PBEsol gives trigonal MoTiSiC3 in P3m1 a V/N of 11.9 Å^3/atom.

LDA gives rhombohedral Zn3MoO6 in R-3 an electron effective mass of 0.84 m0.

In experiments on RbScO2 (P63/mmc), the volume is 14.63 Å³/atom (diffraction). N12 predicts that tetragonal RbScO2 in I-42d has a V/N of 18.8 Å^3/atom.

r²SCAN+D3(BJ)-ATM predicts that cubic Li6AsO5I in F-43m has an electron effective mass of 0.53 m0.

GAM predicts that orthorhombic BeHgMnTe3 in Imm2 (remark: not the ground state) has a calculated energy gap of 0.40 eV.

MACE-MPA-0 (machine-learned potential) gives orthorhombic BaPtAlSn2 in Imm2 a Voigt–Reuss–Hill shear modulus of 24.95 GPa, a Young's modulus (Voigt–Reuss–Hill average) of 64.99 GPa, a ν_H of 0.302, a longitudinal sound velocity v_l (polycrystalline) of 3.390 km s⁻¹, a transverse elastic wave velocity in the polycrystal of 1.805 km s⁻¹ and a Debye temperature (elastic) of 203.0 K.

OFR2 gives trigonal SnHg5Se5Te in P3m1 a D(E) averaged from about 0.4 eV below to about 0.4 eV above E_F of 0.344 states/eV per atom.

r2SCAN predicts that tetragonal Ta3W in P4/mmm has a bulk modulus B_0 of 230 GPa.

r2SCAN predicts that Cu4In3AuSn4 in I-42m has a V/N of 20.8 Å^3/atom.

PBEsol predicts that rhombohedral RbTlSn2Cl6 in R3 has a bulk modulus B_0 of 12 GPa.

PBEsol gives Al2Te5 in I4/m a formation energy from the elements of -0.29 eV per atom.

HSE12 predicts that rhombohedral YInCO in R-3m has a lowest zone-centre optic mode frequency (negative when imaginary) of 71.74 1/cm.

HSE06 predicts that monoclinic ordered FrTlI1.5Br0.5 in Pm (+1% uniaxial strain along [001]) has a calculated direct band gap of 3.842 eV.

In experiments on WSi2 (I4/mmm), the highest zone-centre phonon is 450 cm⁻¹ (film, Raman scattering). PBEsol gives C40 WSi2 (+1.6% uniaxial strain along [11-20]) (remark: without LO-TO splitting) a top zone-centre optical mode of 422 1/cm.

SevenNet-0 (machine-learned potential) gives orthorhombic TlInZnSiTe4 in I222 a formation energy from the elements of -0.28 eV per atom.

PBEsol gives SrFe2Sb2 in P-3m1 a magnetization M of 0.96 Bohr magnetons per atom.

r²SCAN+rVV10 predicts that antiperovskite Mn3CuN in Pm-3m (remark: not the ground state) has a calculated energy gap of 0.00 eV.

r²SCAN+rVV10 predicts that monoclinic Sn2Te2S in C2/m has a length of lattice vector a of 7.161 angstrom, a unit-cell parameter b of 4.123 angstrom, a c-axis length of 9.997 angstrom, a theoretical density of 6.065 g/cm3, an avg. NN distance r_NN of 2.891 angstrom and a mean bond length at the S site for 6-fold coordination of 2.885 angstrom.

vdW-DF-C09 predicts that orthorhombic TaNbMo in Imma (on the lattice of ZrNbMo) has a calculated energy gap of 0.00 eV.

PBEsol gives tetragonal Nb7Cu in P4/mmm a lowest zone-centre optic mode frequency (negative when imaginary) of 93.48 1/cm.

LDA predicts that tetragonal PtPd2Cd in P4/mmm has a V/N of 15.1 Å^3/atom.

r2SCAN predicts that orthorhombic ordered Sc0.25Al0.5Ga0.25N in Pmm2 (on the lattice of YAl2GaN4) has a calculated direct band gap of 3.074 eV.

PET-OMat-S (machine-learned potential) gives rhombohedral AgSiAs in R3m a C44 of 16.54 GPa and a ν_H of 0.264.

HSE06 gives orthorhombic InGa3AsBi3 in Amm2 a V/N of 31.0 Å^3/atom.

PET-OMat-S (machine-learned potential) gives monoclinic CuNi5B6 in Cm a V/N of 9.0 Å^3/atom.

PBEsol gives CaHSCl in P63mc (on the lattice of SrHSCl) a calculated direct band gap of 3.990 eV.

PBEsol gives cubic Sc2Zr2O7 in Fd-3m a V/N of 11.9 Å^3/atom.

PBEsol predicts that Ta4GeSn3 in Cmmm has a bulk modulus B_0 of 151 GPa.

Experiment gives GeO2 (P42/mnm) a volume of 9.26 Å³/atom (diffraction). r²SCAN+rVV10 predicts that monoclinic GeO2 in C2/c has a V/N of 12.9 Å^3/atom.

r2SCAN predicts that orthorhombic SiCN2 in Pmn2_1 (remark: without LO-TO splitting) has a top zone-centre optical mode of 1188 1/cm.

PBEsol gives monoclinic CaTaNbO6 in Cm a Voigt–Reuss–Hill shear modulus of 51.68 GPa, a Young's modulus (Voigt–Reuss–Hill average) of 132.7 GPa, a ν_H of 0.283, a longitudinal sound velocity v_l (polycrystalline) of 5.554 km s⁻¹ and a transverse elastic wave velocity in the polycrystal of 3.054 km s⁻¹.

r2SCAN gives SrInO6I in P312 a calculated direct band gap of 3.057 eV.